orthorhombic ordered ZnS0.25Te0.75 (Pmm2, #25) was studied in SevenNet-l3i5 (machine-learned potential), where its mean atomic volume equals 27 Å3/atom.
A free-standing 2D crystal of tantalum disulfide was studied in DFT-LDA, where its WF equals 5.3 eV.
Within DFT (PBEsol), cubic zinc selenide (F-43m, #216) (on the lattice of ZnS) is found to have a static εr of 9. Experiment gives unstrained ZnSe (zincblende, F-43m) a static permittivity of 9.2.
Within PET-OMAD-S+D3(BJ) (machine-learned potential), tetragonal Bi2PbTe4 (I-4m2, #119) (at 1.5 GPa) is found to have a mean atomic volume of 32 Å3/atom.
fluorite-type Al2Cu (Fm-3m, #225) was studied in DFT (PBEsol), where its near-Fermi-level density of states (DOS, window half-width ≈ 0.2 eV) equals 0.279 states/eV per atom and its mean Fermi speed equals 11.53 10⁵ m/s.
ZrGeSi2O8 (P3) (at 4 GPa) was studied in rigid-ion Morse (force field), where its mean atomic volume equals 18 Å3/atom.
OsO3 (Pm-3m) was studied in DFT (PBEsol) (remark: without LO-TO splitting), where its highest phonon wavenumber at q = 0 (without LO–TO splitting) equals 766 cm-1.
Within optB88-vdW, monoclinic molybdenum diphosphide (C2/m, #12) is found to have a near-Fermi-level density of states (DOS, window half-width ≈ 0.2 eV) of 0.242 states/eV per atom.
Within DFT (PBE), triclinic cadmium pyroborate (P-1, #2) is found to have a longest Cd bond length in the first coordination shell of 2.550 Å.
W2Ti2Si3Ge (Pmm2) (+2% biaxial strain in the (010) plane, other dimensions held) was studied in DFT (PBE), where its near-Fermi-level density of states (DOS, window half-width ≈ 0.2 eV) equals 0.438 states/eV per atom.
Within DFT (PBEsol), tetragonal BrCs2I5Si (I4mm, #107) is found to have a mean atomic volume of 39 Å3/atom.
Within DFT-LDA, In2PSb (R3m) is found to have a near-Fermi-level density of states (DOS, window half-width ≈ 0.2 eV) of 0.061 states/eV per atom.
Sr (Im-3m) was studied in PET-MAD-S 1.6 (machine-learned potential), where its K0 equals 15 GPa. As measured, Sr (Fm-3m) has a bulk modulus of 12.4 GPa (quoted experiment).
orthorhombic InSbSeTe2 (Imm2, #44) was studied in PET-MAD-S 1.6 (machine-learned potential), where its mean atomic volume equals 30 Å3/atom.
Within LAK, ThIrGa (P-62m) (remark: doubtful: it includes the strain energy of another functional's geometry) is found to have an E_form of -1.1 eV/atom.
trigonal Mg6SSe4Te (P3m1, #156) was studied in DFT (PBE), where its C13 equals 30.83 GPa, its C33 equals 66.92 GPa, its C44 equals 13.80 GPa, its ν (Hill average) equals 0.343, its polycrystalline longitudinal elastic wave velocity vl equals 4.521 km/s and its transverse acoustic velocity vT in polycrystalline form equals 2.209 km/s.
Within DFT-LDA, Mg2ZnO3 (P3m1) is found to have a cell length a of 3.239 Å, a unit cell dimension c of 15.16 Å, a volumetric mass density of 3.908 g/cm³, an average distance from each atom to its closest neighbor of 1.952 Å, a shortest O–X distance (X in the first shell) of 1.942 Å and a longest O bond length in the first coordination shell of 1.973 Å.
Within PET-OMat-S (machine-learned potential), tetragonal AlCuTi2 (P4mm, #99) is found to have a mean atomic volume of 15 Å3/atom.
Within revPBE, trigonal AgClInP (P3m1, #156) (+4.5% biaxial strain in the (10-10) plane) (remark: without LO-TO splitting) is found to have a highest phonon wavenumber at q = 0 (without LO–TO splitting) of 299 cm-1.
rhombohedral Ga7Te10 (R32, #155) (-2.4% uniaxial strain along [1-100]) was studied in MACE-MPA-0 (machine-learned potential), where its mean atomic volume equals 33 Å3/atom. Measurements on unstrained Ga7Te10 (R32) find a volume of 31.10 Å³/atom (diffraction).
L12 Fe3Pt (Pm-3m) was studied in DFT (r2SCAN), where its net magnetic moment μ equals 2.3 μB per atom. Measurements on it find a saturation moment per atom of 2.2 μB (Cu3Au (L1_2) type, ordered, extrapolated to 0 K, magnetization).
VGe3 (Pm-3n) was studied in DFT (r2SCAN), where its net magnetic moment μ equals 0.5 μB per atom.
MgO2 (Pa-3) (+1% biaxial strain in the (110) plane, other dimensions held) was studied in DFT-LDA, where its static εr equals 6.
Within MS2, hexagonal vanadium monoselenide (P6_3/mmc, #194) (on the lattice of VS) is found to have a near-Fermi-level density of states (DOS, window half-width ≈ 0.2 eV) of 0.688 states/eV per atom and a mean Fermi speed of 3.682 10⁵ m/s.
tetragonal AlCu (P4/mmm, #123) (-1% biaxial strain in the (110) plane) was studied in DFT (PBEsol), where its near-Fermi-level density of states (DOS, window half-width ≈ 0.2 eV) equals 0.302 states/eV per atom, its mean Fermi speed equals 9.563 10⁵ m/s, its strain-induced change in total energy equals 2.167 meV per atom and its mean in-plane stress σ∥ (positive = tensile) equals -2.753 GPa.
rhombohedral AlGa5P6 (R3, #146) was studied in DFT (PBE), where its E_form equals -0.5 eV/atom.
Within DFT (PBE), Pd2Ni5Au3B2 (F-43m) is found to have a cell length a of 10.68 Å.
Within DFT (r2SCAN), monoclinic Bi3Ge4SbTe10 (Pm, #6) (remark: doubtful) is found to have an E_form of -0.1 eV/atom.
zinc-blende aluminum antimonide (-1% uniaxial strain along [111]) was studied in MACE-MPA-0 (machine-learned potential), where its strain-induced change in total energy equals 0.763 meV per atom and its uniaxial stress (+ tensile, − compressive) equals -0.818 GPa.
GaAlP2 (P3m1) was studied in DFT (PBEsol), where its arithmetic mean of the Voigt and Reuss shear moduli equals 47.81 GPa, its Young's modulus (Voigt–Reuss–Hill average) equals 121.0 GPa, its C11 equals 156.3 GPa, its C12 equals 57.16 GPa and its C13 equals 41.16 GPa.
Within GFN1-xTB (tight binding), monoclinic ordered In0.5Ga0.5N (Cm, #8) (+1.5% uniaxial strain along [001]) is found to have a strain-induced change in total energy of 1.452 meV per atom and a uniaxial stress (+ tensile, − compressive) of 2.078 GPa.
A free-standing 2D crystal of Se4SnTi was studied in DFT (PBE), where its WF equals 5.6 eV.